First-principles data

Experimentally, HoPt3 (Pm-3m) has a volume of 16.78 Å³/atom (diffraction). According to vdW-DF-cx, cubic HoPt₃ intermetallic (Pm3̄m) has a volume of 16.7 Å³/atom. When Be4Si2O7(OH)2 (Cmc21) is measured, the bulk modulus is 70 GPa (bertrandite, single crystal, isothermal, static compression). According to r²SCAN0, Reuss's bound, as under hydrostatic pressure, bertrandite Be₄Si₂O₇(OH)₂ has a bulk modulus of 76 GPa.